Calculated properties

- trigonal Co<sub>2</sub>TaNb<sub>5</sub>S<sub>12</sub> (P321, No. 150): LAK (remark: doubtful: it includes the strain energy of another functional's geometry) enthalpy of formation -1.09 eV atom⁻¹
- cubic SrSnO3 (Pm-3m): PBE average volume per atom 14.2 Å^3/atom [measured: SrSnO3 (Pnma): volume = 13.07 Å³/atom (diffraction)]
- GaAlO3 (Cc): SevenNet-0+D3(BJ) (machine-learned potential) average volume per atom 13.9 Å^3/atom
- orthorhombic selenium dioxide (SeO<sub>2</sub>) (Pmc2<sub>1</sub>, No. 26), substitutional P impurity at the O site (site 1 of 3), 1 in every 16 substituted: PBE+D3(BJ) total spin magnetic moment of the cell 1 μB, maximum site-projected spin moment 0.299 μB
- monoclinic GaNbS<sub>2</sub>Se<sub>2</sub> (Pm, No. 6), neutral vacancy on the S sublattice (2-fold site), 24-atom simulation cell, with respect to the elemental phases: r2SCAN+D3(BJ) defect formation enthalpy ΔH<sub>f</sub> 1.29 eV
- fcc actinium(110) slab, 9.8 Å thin film: LDA (remark: doubtful: it includes the strain energy of another functional's geometry) surface energy σ 0.81 J/m^2
- orthorhombic TaTiSi<sub>4</sub> (F222, No. 22): PBEsol DOS near E<sub>F</sub> (about ±0.2 eV) 0.256 states/eV per atom
- FeB-type manganese monoboride(001) slab, 8.1 Å thin film: LDA DOS near E<sub>F</sub> (about ±0.2 eV) 0.784 states/eV per atom, degree of spin polarisation around E<sub>F</sub> 33.07 %, maximum site-projected spin moment 1.966 μB